DFT results

According to DFT-PBEsol, PdIn (Pm-3m) has a volume of 17 Å³ per atom.
According to DFT-PBEsol, YLuO3 (P3m1) (+2.4% uniaxial strain along [0001]) has a volume of 13 Å³ per atom.
According to MACE-MPA-0 (machine-learned potential), MnCo6Pt (P4/mmm) (ε_biax = +1.5% in the (100) plane) has a volume of 12 Å³ per atom.
At the PET-OMAD-S (machine-learned potential) level, Ca2NH (calcium nitride hydride) (P-3m1) shows a volume of 16 Å³ per atom. When Ca2NH (Fd-3m) is measured, the volume is 16.28 Å³/atom (293 K, diffraction).
According to PET-OMat-S (machine-learned potential), Mg2CdZnO4 (P4/mmm) (+2% uniaxial strain along [110]) has a volume of 11 Å³ per atom.
At the DFT-r2SCAN level, LaSi2 (lanthanum disilicide) (P4332) shows a volume of 22 Å³ per atom.
According to TPSS, zinc-blende cadmium sulfide (ε_biax = +1.5% in the (111) plane) has a volume of 27 Å³ per atom. In the lab, unstrained CdS (F-43m) shows a volume of 24.81 Å³/atom (diffraction).
According to DFT-PBEsol, W3MoSi8 (P2/m) (ε_biax = -1.2% in the (010) plane) has a volume of 13 Å³ per atom.
According to MACE-MPA-0 (machine-learned potential), ZrHfCu2 (Pmma) (under an applied pressure of 4 GPa) has a volume of 17 Å³ per atom.
According to SevenNet-l3i5 (machine-learned potential), In3AlP2Bi2 (R3m) has a volume of 31 Å³ per atom.
At the DFT-PBEsol level, TlGaNP (R3m) (under an applied pressure of 3 GPa) shows a volume of 17 Å³ per atom.
According to DFT (LDA), Ta6WB7 (C2/m) has a volume of 11 Å³ per atom.
According to SevenNet-l3i5 (machine-learned potential), Ti2CrN3 (Immm) has a volume of 9 Å³ per atom.
According to AM05, TiCo (P-6m2) has a volume of 13 Å³ per atom.
At the DFT-PBEsol level, ZnTe (zinc telluride) (P63mc) shows a volume of 28 Å³ per atom. Experiment gives ZnTe (F-43m) a volume of 28.22 Å³/atom (diffraction).
At the DFT-PBE level, Pt2Ni2SiGe3 (Pm) (+2.4% strain applied along the [010] axis) shows a volume of 15 Å³ per atom.
According to DFT-r2SCAN, CsCa2Nb3O10 (P4/mmm) has a volume of 15 Å³ per atom.
According to DFT-PBEsol, rutile GeO2 (P42/mnm) has a volume of 9 Å³ per atom. In experiments on it, the volume is 9.21 Å³/atom (diffraction).
According to PBE+U, Ag6Cr2GeF18 (P321) has a volume of 15 Å³ per atom.
According to DFT-PBEsol, AgIn2Sn2 (Fmm2) (at 4 GPa) has a volume of 23 Å³ per atom.
At the PET-MAD-S 1.6 (machine-learned potential) level, CaMgF4 (P4/mmm) shows a volume of 12 Å³ per atom.
At the DFT-PBEsol level, vacancy-ordered double perovskite cesium hexachlorostannate shows a volume of 31 Å³ per atom. Measurements on it find a volume of 30.78 Å³/atom (diffraction).
According to PBE+U, cuprite cuprous oxide (+3% strain applied along the [111] axis) has a volume of 14 Å³ per atom. As measured, unstrained Cu2O (Pn-3m) has a volume of 12.97 Å³/atom (diffraction).
According to GFN1-xTB (tight binding), NbW3SSe7 (P3m1) has a volume of 18 Å³ per atom.
According to PET-MAD-S 1.6 (machine-learned potential), HfWO5 (Pmn21) has a volume of 14 Å³ per atom.
At the DFT (LDA) level, diamond-cubic Ge (Fd-3m) shows a volume of 22 Å³ per atom. Measurements on it find a volume of 22.64 Å³/atom (298 K, diffraction).
At the SCAN level, fluorite zirconia shows a volume of 11 Å³ per atom. As measured, it has a volume of 10.99 Å³/atom (diffraction).
At the PBE+D3(BJ) level, CuAu-ordered AlGaAs2 (P-4m2) shows a volume of 23 Å³ per atom.
According to r2SCAN+rVV10, Ti2WVO8 (Cmmm) (remark: not the ground state) has a volume of 11 Å³ per atom.
At the DFT-PBE level, SiO2 (silica) (P6322) (under an applied pressure of 6 GPa) shows a volume of 14 Å³ per atom. In experiments on SiO2 (P3121) at ambient pressure, the volume is 12.58 Å³/atom (diffraction).
At the MACE-MPA-0 (machine-learned potential) level, TiSiO4 (titanium orthosilicate) (I41md) (ε_biax = +1.5% in the (100) plane) shows a volume of 10 Å³ per atom.
According to DFT-r2SCAN, TiMo2SnS8 (C2/m) (ε_biax = -0.8% in the (001) plane) has a volume of 20 Å³ per atom.